Computed values

1. NiSeO3 [Pnma]: r2SCAN+U density 5.59 g/cm3, formation energy with respect to competing phases 17 meV atom⁻¹
2. Pt5Ni4 [C2/m], (11-2) surface plane: r2SCAN vacuum work function 5.00 eV
3. V3Sc2O6 [C2/m]: HSE06 atomic volume 10.9 Å3/atom
4. Y2Mo4O15 [P21/c]: HSE06 computed band gap 4.80 eV [expt.: band gap = 3.5 eV (monoclinic, powder, UV-vis diffuse reflectance)]
5. Re3I5Cl4 [P21/m]: r2SCAN bulk modulus K 5 GPa
6. Ta5HfAlO16 [P2]: r2SCAN computed band gap 3.32 eV
7. HgAu2 [Cmcm]: r2SCAN+D4 magnetic moment per atom 0.00 Bohr magnetons per atom
8. Al3GaCa2O8 [Pm], (20-3) surface plane: r2SCAN specific surface energy 1.26 J m-2